First-principles data

With r2SCAN+rVV10, we obtain for the LiAsF<sub>6</sub>·H<sub>2</sub>O(310) surface (Imma, orthorhombic) a surface formation energy of 0.35 J m⁻².
With r2SCAN0, we obtain for Sc<sub>3</sub>InSe<sub>6</sub> (R3, rhombohedral) a magnetization M of 0.00 μB per atom.
With r2SCAN meta-GGA, we obtain for Zn<sub>4</sub>B<sub>6</sub>O<sub>13</sub> (I-43m, cubic) a volume per atom of 9.0 Å3/atom. In experiments on it, the volume is 9.10 Å³/atom (diffraction).
With r2SCAN meta-GGA, we obtain for Rb<sub>3</sub>FeO<sub>3</sub> (C2/m, monoclinic) a calculated density of 4.27 g/cc, a signed distance to the hull of all other phases (positive above) of 1 meV/atom and a cohesive energy per atom of 3.77 eV atom⁻¹.
With strained cells' stresses (r2SCAN+rVV10), we obtain for Pb<sub>3</sub>CdSe<sub>4</sub> (R-3m, rhombohedral) (temperature: 600, bands: hse06, carriers: electrons, doping: 19) a longitudinal modulus used as AMSET input of 92 GPa.
With r2SCAN+rVV10, we obtain for Ag<sub>2</sub>HgSiTe<sub>3</sub>Se (Cm, monoclinic) a calculated density of 6.42 g/cc, a signed distance to the hull of all other phases (positive above) of 45 meV/atom and a cohesive energy per atom of 2.91 eV atom⁻¹.
Calculations on Mg<sub>2</sub>Ta<sub>2</sub>O<sub>7</sub> (C2/m, monoclinic) with r2SCAN meta-GGA yield a calculated density of 5.83 g/cc, a signed distance to the hull of all other phases (positive above) of 86 meV/atom and a cohesive energy per atom of 6.60 eV atom⁻¹.
With HSE06 hybrid DFT, we obtain for SrNb2O6 (P21/c) a calculated minimum vertical gap between the valence and conduction bands of 4.53 eV and a calculated band gap including spin-orbit coupling of 4.53 eV. In the lab, it shows a band gap of 4.18 eV (powder, UV-vis diffuse reflectance absorption edge).
Calculations on TiV<sub>3</sub>Ga<sub>2</sub>C<sub>2</sub> (P3m1, trigonal) with r2SCAN meta-GGA yield a volume per atom of 12.2 Å3/atom.
With r2SCAN+rVV10, we obtain for the Sb(N<sub>3</sub>)Cl<sub>4</sub>(11-2) surface (P2<sub>1</sub>/c, monoclinic) a surface formation energy of 0.11 J m⁻².
With Boltzmann equation in the hybrid HSE06, we obtain for Lu2Si2O7 (C2/m) (temperature: 300) an average lattice thermal conductivity at 300 K from the Boltzmann transport equation (HSE06) of 9.95 W/mK, a lowest directional lattice thermal conductivity at 300 K from the Boltzmann transport equation with HSE06 of 7.78 W/mK, a κ<sub>L</sub>,max/κ<sub>L</sub>,min at 300 K (HSE06, BTE) of 1.52, an average fractional linewidth Γ/ω at T = 300 K from the HSE06 phonon BTE of 1.55 % and a wave-like tunneling fraction of κ<sub>L</sub> at 300 K from the Boltzmann transport equation with HSE06 of 2.09 %. Experimentally, it has a thermal conductivity of 8.7 W/(m K) (polycrystal, 295 K, steady-state thermoreflectance).
Calculations on Ga4GeSb2Te (I-42m) with Boltzmann equation in the hybrid HSE06 yield a wave-like tunneling fraction of κ<sub>L</sub> at 300 K from the Boltzmann transport equation with HSE06 of 0.70 %, a κ<sub>L</sub>,max/κ<sub>L</sub>,min at 300 K (HSE06, BTE) of 1.12, a HSE06 lattice thermal conductivity along the least conductive direction at 300 K of 12.01 W/mK, an average fractional linewidth Γ/ω at T = 300 K from the HSE06 phonon BTE of 0.73 % and an average lattice thermal conductivity at 300 K from the Boltzmann transport equation (HSE06) of 12.99 W/mK.
With r2SCAN meta-GGA, we obtain for Cu2CdSiSe2S2 (C2) an aa component of the lattice thermal conductivity tensor at 300 K (BTE with r2SCAN force constants) of 3.05 W/mK, a lattice contribution to the thermal conductivity along b at 300 K (Boltzmann transport, r2SCAN meta-GGA) of 3.37 W/mK, a c-axis κ<sub>lat</sub> at 300 K from first-principles Boltzmann transport (r²SCAN) of 3.53 W/mK, a Λ at κ<sub>cum</sub>/κ<sub>L</sub> = 0.5 (r2SCAN phonon BTE, 300 K) of 123.7 nm, a r2SCAN-BTE orientationally averaged lattice thermal conductivity at 300 K in the isotopically pure limit of 3.31 W/mK and a four-phonon scattering fraction for heat-carrying modes at 300 K from the Boltzmann transport equation with r2SCAN of 15.1 %.
Calculations on Lu5Re2O12 (C2/m) with Meep, on r2SCAN with the gap of HSE06 yield a wire-grid polarization extinction ratio (PER) at 193 nm of 14.1 dB and an optical transmittance of the wire grid at a wavelength of 193 nm of 46 %.
With r2SCAN meta-GGA, we obtain for Hf<sub>2</sub>NbSn (Cmcm, orthorhombic) a ΔH<sub>f</sub> of -0.30 eV atom⁻¹.
With the Boltzmann equation for a metal (r2SCAN, scaled by Ziman's formula, with PBEsol's spin-orbit correction), we obtain for YPd<sub>2</sub>Au<sub>4</sub> (I4/mmm, tetragonal) a phonon-limited resistivity at 77 K from the Ziman formula (r2SCAN, including any spin-orbit correction) of 4.98 μΩ cm.
Calculations on the (311) surface of Cu3TiTe4 (P-43m) with r2SCAN meta-GGA yield a surface formation energy of 0.49 J m⁻².
Calculations on Li<sub>3</sub>TaO<sub>4</sub> (lithium orthotantalate) (P2/c, monoclinic) with r2SCANh, of the electrons alone, at long wavelengths yield an optical birefringence of 0.044 and an optical index n of 1.861.
Calculations on a (01-12) slab of ZnSnF<sub>6</sub> (zinc hexafluorostannate) (R-3, rhombohedral) with r2SCAN meta-GGA (remark: may be polar) yield a surface formation energy of 1.70 J m⁻².
Calculations on NaCaTiTaO<sub>6</sub> (Pc, monoclinic) with r2SCANh yield a static dielectric constant κ of 146.1.
With PBEsol, from the optical spectrum, we obtain for Ta<sub>2</sub>Cr<sub>2</sub>C<sub>3</sub> (C2/m, monoclinic) (wavelength: 555, thickness: 200) a free-carrier plasma energy of 3.29 eV.
With r2SCAN meta-GGA, we obtain for MgTi(BO<sub>3</sub>)<sub>2</sub> (R-3, rhombohedral) an aa component of the lattice thermal conductivity tensor at 300 K (BTE with r2SCAN force constants) of 14.84 W/mK, a lattice contribution to the thermal conductivity along b at 300 K (Boltzmann transport, r2SCAN meta-GGA) of 14.84 W/mK, a c-axis κ<sub>lat</sub> at 300 K from first-principles Boltzmann transport (r²SCAN) of 10.00 W/mK, a Λ at κ<sub>cum</sub>/κ<sub>L</sub> = 0.5 (r2SCAN phonon BTE, 300 K) of 25.5 nm, a r2SCAN-BTE orientationally averaged lattice thermal conductivity at 300 K in the isotopically pure limit of 13.57 W/mK and a four-phonon scattering fraction for heat-carrying modes at 300 K from the Boltzmann transport equation with r2SCAN of 4.6 %.
With r2SCAN+rVV10, we obtain for Cs<sub>2</sub>PaF<sub>6</sub> (Cmcm, orthorhombic) a calculated minimum vertical gap between the valence and conduction bands of 1.20 eV.
With the free ion's multiplets, we obtain for NdCd<sub>6</sub> (P4/mmm, tetragonal) a 300 K effective moment of the f-block ion in the free-ion limit of 3.7 μB.